We ran r²SCAN on WMoC (space group P3m1, No. 156) (remark: without LO-TO splitting) and found that its ω_max(Γ) is 613 cm-1.

We ran PET-OMAD-S (machine-learned potential) on rhombohedral Bi (space group R-3m) (at 1 GPa) (remark: without LO-TO splitting) and found that its ω_max(Γ) is 88 cm-1. Experimentally, Bi (rhombohedral, R-3m) at ambient pressure has a highest zone-centre phonon of 90 cm⁻¹ (single crystal, 300 K, Raman scattering).

We ran PBEsol on B2 ScRu (space group Pm-3m) and found that its DOS near EF (about ±0.2 eV) is 0.958 states/eV per atom, its average Fermi velocity is 5.121 10⁵ m/s, its Voigt–Reuss–Hill shear modulus is 57.44 GPa, its modulus of elasticity (Hill average) is 153.6 GPa, its elastic stiffness c11 is 257.2 GPa and its elastic stiffness c12 is 106.9 GPa. In the lab, ScRu (Pm-3m) shows a Young's modulus of 155 GPa (B2).

When Nb2TaC3 (space group P-3m1, No. 164) (keeping the Hf2TaC3 lattice) is calculated with PBEsol, the average distance from each atom to its closest neighbor is 2.264 angstrom and the Nb-site bond length averaged over the 6 nearest neighbours is 2.280 angstrom.

When rock salt CsF (space group Fm-3m, No. 225) is calculated with PBEsol, the elastic stiffness c44 is 7.66 GPa, the polycrystalline Poisson's ratio ν (Hill average) is 0.315, the polycrystalline P-wave velocity is 2.914 km/s, the S-wave velocity of the polycrystalline material is 1.514 km/s and the θD^el is 169.4 K. Experiment gives CsF (Fm-3m) a C44 of 7.03 GPa (NaCl structure), a Poisson's ratio of 0.323 (NaCl structure, polycrystal, 298 K, Voigt-Reuss-Hill average of single-crystal constants, from single-crystal elastic constants) and a Debye temperature of 245 K.

When beta-Sn (space group I41/amd, No. 141) (+3% biaxial strain parallel to (001)) is calculated with r²SCAN, the lowest optical phonon frequency at Γ (imaginary shown as negative) is 41.32 cm-1.

We ran PBEsol on CaMg2As2 (space group P-3m1, No. 164) (under an applied pressure of 3 GPa) and found that its V/N is 21.8 Å³ per atom. Measurements on CaMg2As2 (P-3m1) at ambient pressure find a volume of 23.26 Å³/atom (diffraction).

When D022 TiAl3 (space group I4/mmm) (-1% uniaxial strain along [110]) is calculated with PBEsol, the avg. transverse strain εT is 0.107 %.

When InAlO3 (space group R3m, No. 160) (+1.2% biaxial strain parallel to (0001)) is calculated with PW91, the V/N is 11.5 Å³ per atom.

We ran PBEsol on InAlN2 (space group P3m1, No. 156) and found that its Voigt–Reuss–Hill shear modulus is 76.04 GPa, its modulus of elasticity (Hill average) is 197.3 GPa, its elastic stiffness c11 is 263.9 GPa, its elastic stiffness c12 is 109.6 GPa and its elastic stiffness c13 is 96.28 GPa.

When SrGaSiH (space group P3m1, No. 156) (+1% biaxial strain parallel to (0001)) is calculated with r²SCAN+D3(BJ), the V/N is 18.7 Å³ per atom. In experiments on unstrained SrGaSiH (P3m1), the volume is 19.00 Å³/atom (diffraction).

When Mg2SiO4 (space group Fd-3m, No. 227) is calculated with revPBE, the calculated lowest direct bandgap is 5.130 eV. As measured, Mg2SiO4 (forsterite, Pnma) has a band gap of 8.4 eV (single crystal).

We ran PBEsol on NiCuAl2 (space group R3m, No. 160) and found that its DOS near EF (about ±0.2 eV) is 0.460 states/eV per atom, its Voigt–Reuss–Hill shear modulus is 54.35 GPa, its modulus of elasticity (Hill average) is 142.4 GPa, its elastic stiffness c11 is 181.4 GPa, its elastic stiffness c12 is 94.22 GPa and its elastic stiffness c13 is 80.23 GPa.

When HfSnS4 (space group I-4, No. 82) is calculated with PBEsol, the unit-cell parameter a is 5.652 angstrom, the c-axis length is 10.39 angstrom, the crystal density is 4.257 g/cm³ and the average distance from each atom to its closest neighbor is 2.391 angstrom.

We ran r²SCAN on epsilon-ZrH2 (space group I4/mmm, No. 139) (-1.2% uniaxial deformation along [100]) and found that its DOS near EF (about ±0.2 eV) is 0.213 states/eV per atom, its average Fermi velocity is 4.309 10⁵ m/s, its free-carrier plasma energy averaged over all directions is 3.713 eV, its ρ0λ averaged over transport directions is 18.96 10⁻¹⁶ Ω m², its strain energy is 0.612 meV atom⁻¹ and its uniaxial stress (+ tensile, − compressive) is -1.865 GPa.

We ran PBEsol on Al3BN2P2 (space group P-4m2, No. 115) (+1.6% uniaxial deformation along [001]) (remark: doubtful: the gap is so narrow that the bands may be crossed or inverted) and found that its calculated VBM–CBM gap is 0.07 eV.

When zinc-blende AlP (space group F-43m) (+2% uniaxial strain along [111]) is calculated with r²SCAN, the strain energy is 4.086 meV atom⁻¹ and the uniaxial stress (+ tensile, − compressive) is 3.218 GPa.

When Ti2InB (space group P63/mmc, No. 194) is calculated with PBEsol, the DOS near EF (about ±0.2 eV) is 0.618 states/eV per atom, the Voigt–Reuss–Hill shear modulus is 71.88 GPa, the modulus of elasticity (Hill average) is 177.9 GPa, the elastic stiffness c11 is 216.5 GPa, the elastic stiffness c12 is 76.65 GPa and the elastic stiffness c13 is 53.98 GPa.

We ran PBEsol on AgMo (space group Cmme) and found that its V/N is 16.0 Å³ per atom.

When 2H-SiC (space group P63mc) (started as wurtzite) is calculated with r²SCAN, the formation energy per atom is -0.36 eV per atom. In the lab, SiC (phase not stated) shows a formation enthalpy of -65 kJ/mol, or -0.337 eV/atom (298 K).

When L12 Pt3Sn (under an applied pressure of 2 GPa) is calculated with PBEsol, the unit-cell parameter a is 3.995 angstrom, the crystal density is 18.33 g/cm³, the average distance from each atom to its closest neighbor is 2.825 angstrom, the shortest center-to-vertex distance in the Sn coordination polyhedron is 2.825 angstrom, the longest Sn–X distance (X = first-shell neighbor) is 2.825 angstrom and the ΔV/V0 is -0.848 %. When Pt3Sn (ordered Cu3Au type, Pm-3m) at ambient pressure is measured, a = 3.993 Å.

We ran r²SCAN on La3YN (space group Pm-3m, No. 221) and found that its resistivity ρ at 300 K is 55.8 uOhm cm.

When zinc blende ZnTe (under an applied pressure of 2 GPa) is calculated with PBEsol on HSE06 bands + spin-orbit coupling, the electron mobility averaged over all directions at room temperature is 1540 cm2/V·s and the directionally averaged hole mobility at room temperature is 203.3 cm2/V·s. When ZnTe (F-43m) is measured, the hole mobility is 0.01 m²/(V s) (300 K, p-type). When ZnTe (zincblende, F-43m) at ambient pressure is measured, the electron mobility is 340 cm²/(V s) (300 K, intrinsic).

When InGaN2 (space group P3m1, No. 156) is calculated with LDA, the V/N is 13.2 Å³ per atom.